Simulation summary

1. InAlSb2 (P3m1): PBEsol density 5.512 g/cm³, mean distance to the nearest neighbour 2.741 Å, lattice constant a 4.280 Å, lattice constant c 21.95 Å, mean distance from the Sb site to its first shell of neighbours 2.813 Å
2. Zn3Mg5Se8 (R3m): HSE06 calculated smallest direct gap 1.426 eV
3. ScIn2GaO6 (R3): PBE static dielectric constant 16.7
4. In2PSb (P-4m2): LDA formation energy -0.12 eV/atom
5. GaBNAs (P-6m2): PBE+D3(BJ) lowest optical phonon at the zone centre (negative if imaginary) 34.25 cm⁻¹
6. In2O3 (Pbca), +0.75% shear strain between [100] and [001]: PBEsol (remark: without LO-TO splitting) highest zone-center phonon frequency 595 cm-1; vs measured: unstrained In2O3 (cubic bixbyite, Ia-3): highest zone-centre phonon = 636.2 cm⁻¹ (single crystal, 10 K, Raman spectroscopy)
7. MoReS4 (P-6m2): PBE (remark: doubtful: it includes the strain energy of another functional's geometry) formation energy -0.56 eV/atom
8. Ge3Si3N8 (C2), -1% uniaxial strain parallel to [100]: GLLB-SC calculated smallest direct gap 4.525 eV